Simulation summary

Compound  Symmetry  lab value  Functional  Elastic constant C33 [GPa]  Elastic constant C44 [GPa]  Elastic constant C66 [GPa]
wurtzite CdS  P63mc  C33 = 91.83 GPa (hexagonal, single crystal, 298 K), C44 = 15 GPa, C66 = 16.3 GPa  revTPSS  82.0  13.4  14.5
Li2B4O7  I4_1cd  C33 = 56.8 GPa (tetragonal (4mm), single crystal), C44 = 57.8 GPa (single crystal, 298 K), C66 = 46.4 GPa (tetragonal)  optB88-vdW  46.6  54.7  53.9
C16 CuAl2  -  -  OFR2  211  23.8  46.1
benitoite-type BaTiSi3O9  -  -  rVV10  206  54.4  58.0
Al2W3O12  Pbcn  -  PBE0  149  53.5  38.4
BaFeSi4O10  P4/ncc  -  revTPSS  87.8  16.0  41.8
half-Heusler HfCoSb  F-43m  -  r²SCAN+rVV10  310  82.4  82.4
CrVO4-type InVO4  -  -  PBE0  152  50.1  38.4